Simulation summary

α-lead dioxide, (100)-plane biaxial strain: +1%
functional: LDA
remark: doubtful: it relaxed to a cell whose proportions differ from the given one's by over 8%; without LO-TO splitting
highest optical phonon frequency at Γ: 591 1/cm
experiment: unstrained PbO2 (P42/mnm): highest zone-centre phonon = 653 cm⁻¹ (Raman)

Mg$_{2}$Cd$_{2}$HgSe$_{5}$ (magnesium cadmium mercury selenide) (No. 160), cell parameters taken from Mg$_{2}$Cd$_{2}$HgS$_{5}$
functional: PBEsol
avg. NN distance r$_{NN}$: 2.489 angstrom
average of the 4 shortest interatomic distances from the Se site: 2.501 angstrom

Mg$_{2}$Na$_{2}$CO (No. 160)
functional: SevenNet-0 (machine-learned potential)
volume per atom: 15.6 Å³ per atom

2H delafossite AlAuO$_{2}$, (0001) biaxial strain, ε$_{∥}$ = +1%, ε$_{⊥}$ = 0
functional: GLLB-SC
theoretical band gap E$_{g}$: 1.36 eV

ScN (scandium nitride) (No. 225), cell parameters taken from TiN
functional: PBEsol
density of states N(E) averaged over approximately E$_{F}$ ± 0.2 eV: 0.044 states/eV per atom

HfZr$_{2}$O$_{6}$ (hafnium zirconium oxide) (No. 164)
functional: PBE
theoretical band gap E$_{g}$: 3.42 eV

intermetallic TaMo (No. 65), (001) biaxial strain, ε$_{∥}$ = +1.6%, ε$_{⊥}$ = 0
functional: EAM (force field)
E$_{strain}$: 13.36 meV atom⁻¹
direction-averaged in-plane stress σ$_{ip}$ (positive for tension): 7.703 GPa

TaMoIrCo5 (Amm2), +2% biaxial strain in the (001) plane
functional: PBE
a-axis lattice constant: 4.267 angstrom
b lattice parameter: 5.362 angstrom
c-axis length: 8.886 angstrom
D$_{calc}$: 12.48 g/cm3
avg. NN distance r$_{NN}$: 2.523 angstrom
minimum distance from Ir to its nearest neighbors: 2.489 angstrom

GaSBr (Pmmn), -3.6% uniaxial strain along [010]
functional: GW (G0W0 from PBE)
theoretical band gap E$_{g}$: 2.24 eV

InAl$_{2}$Sb$_{3}$ (indium aluminum antimonide) (No. 119)
functional: PBE
remark: without LO-TO splitting
highest optical phonon frequency at Γ: 317 1/cm

InGa$_{4}$Al$_{3}$N$_{8}$ (indium gallium aluminum nitride) (No. 8), +3% uniaxial strain parallel to [001]
functional: SevenNet-0 (machine-learned potential)
E$_{strain}$: 7.831 meV atom⁻¹
uniaxial stress (+ tensile, − compressive): 7.172 GPa

intermetallic Mo$_{2}$IrCu (No. 25)
functional: revPBE
density of states at the Fermi energy: 0.700 states/eV per atom
Fermi velocity averaged over the Fermi surface: 3.957 10⁵ m/s

C (R-3m), -3% biaxial strain in the (0001) plane, other dimensions held
functional: GFN1-xTB (tight binding)
E$_{strain}$: 78.91 meV atom⁻¹
direction-averaged in-plane stress σ$_{ip}$ (positive for tension): -51.95 GPa

Li8SnO6 (R-3)
functional: PBE
D$_{calc}$: 3.319 g/cm3
avg. NN distance r$_{NN}$: 1.939 angstrom
a-axis lattice constant: 5.508 angstrom
c-axis length: 15.44 angstrom
average of the 6 shortest interatomic distances from the Sn site: 2.124 angstrom
experiment: a = 5.464, c = 15.267 Å (diffraction)

ZrTiGe$_{2}$ (zirconium titanium germanide) (No. 51), (001)-plane biaxial strain: +1%
functional: PBEsol
maximum distance from Ti to its first-shell neighbors: 3.077 angstrom
ε$_{zz}$ (z normal to the (001) plane): -1.483 %

CoPdSi$_{2}$ (cobalt palladium silicide) (No. 25), cell parameters taken from CoNiSi$_{2}$
functional: PBE
density of states N(E) averaged over approximately E$_{F}$ ± 0.2 eV: 0.351 states/eV per atom
Fermi velocity averaged over the Fermi surface: 4.191 10⁵ m/s
spin polarization near the Fermi level: -29.60 %
largest atomic spin magnetic moment: 0.307 μB

YAlN$_{2}$ (yttrium aluminum nitride) (No. 166)
functional: PBE
m$_{h}$* (harmonic average over directions): 0.442 mₑ
G$_{VRH}$: 86.80 GPa
VRH-averaged elastic modulus E: 225.3 GPa
c$_{11}$: 328.1 GPa
c$_{12}$: 133.7 GPa

NbZrO4 (P-4m2)
functional: PBE
density of states N(E) averaged over approximately E$_{F}$ ± 0.2 eV: 0.644 states/eV per atom

Si2GeO6 (C2), +0.5% uniaxial strain along [010]
functional: HSE06@PBE
theoretical band gap E$_{g}$: 6.58 eV

cubic perovskite cesium calcium chloride (No. 221)
functional: PBE
a-axis lattice constant: 5.465 angstrom
D$_{calc}$: 2.842 g/cm3
avg. NN distance r$_{NN}$: 2.959 angstrom
minimum distance from Ca to its nearest neighbors: 2.732 angstrom
maximum distance from Ca to its first-shell neighbors: 2.732 angstrom
experiment: a = 5.396 Å (perovskite), density = 2.9 g/cm³

HfVGe2 (R-3m), on the lattice of HfTiGe2
functional: LDA (VWN)
density of states N(E) averaged over approximately E$_{F}$ ± 0.2 eV: 0.804 states/eV per atom
Fermi velocity averaged over the Fermi surface: 2.432 10⁵ m/s
spin polarization near the Fermi level: 27.85 %
largest atomic spin magnetic moment: 0.600 μB

CoSi (F-43m)
functional: revPBE
density of states N(E) averaged over approximately E$_{F}$ ± 0.2 eV: 0.488 states/eV per atom
Fermi velocity averaged over the Fermi surface: 5.838 10⁵ m/s

In$_{3}$Ag$_{5}$S$_{4}$ (indium silver sulfide) (No. 8)
functional: PBE
remark: doubtful: it relaxed to a cell whose proportions differ from the given one's by over 8%
volume per atom: 28.2 Å³ per atom

AlGa$_{5}$N$_{5}$P (No. 8)
functional: SevenNet-l3i5 (machine-learned potential)
Debye temperature (elastic): 505.1 K